crystal; space group; functional; theoretical electronic band gap [eV]; observed
LaAgNb4O12; P1, #1; HSE06; 2.8; -
LiTh3AsO5; P4/nmm, #129; HSE06; 1.2; -
Li2Th(CN2)3; P6322; HSE06; 4.9; -
Cu2BrCl; R-3m, #166; HSE06; 2.0; -
RbK3Nb3SbO12; Cm, #8; r²SCAN; 2.6; -
platinum pernitride (PtN2); Pa-3, #205; HSE06; 2.5; -
Rh4Zn2TlSn; P4/mmm, #123; r²SCAN; 0.0; -
ScNb4GaSi2; C2/m, #12; r²SCAN; 0.0; -
CaSi2H4I2; Fmm2, #42; G0W0 with spin-orbit coupling; 4.4; -
HgOs3O9; P-3m1, #164; r²SCAN; 0.0; -
Ca5Ti2As6; Pbam, #55; r²SCAN; 1.1; -
LaAlPb; I41md, #109; r²SCAN; 0.0; -
LiH; Fm-3m; r²SCAN; 3.6; -
AuPH2; P4222, #93; an optimally tuned hybrid with spin-orbit coupling; 1.3; -
NbRh6Si4; P-6m2, #187; r²SCAN; 0.0; -
Sr2NH; R-3m; G0W0 with spin-orbit coupling; 3.0; -
YScCl6; R3, #146; HSE06; 5.5; -
plutonium trichloride (PuCl3); P63/m, #176; r²SCAN; 0.7; -
SiIBr3; R3m, #160; HSE06; 3.7; -
potassium hexafluoroiodate (KIF6); R-3, #148; an optimally tuned hybrid with spin-orbit coupling; 6.9; -
Tl4ZnCl6; R-3c; r2SCAN+rVV10; 3.5; -
MoRe2Si; Fm-3m; r²SCAN; 0.0; -
γ-GaSe; R3m; HSE06; 1.9; band gap 2.0 eV
KClO3 phase II; R3m; HSE06; 6.8; KClO3 (P21/m): band gap 8.0 eV (reflection and photoemission yield spectra)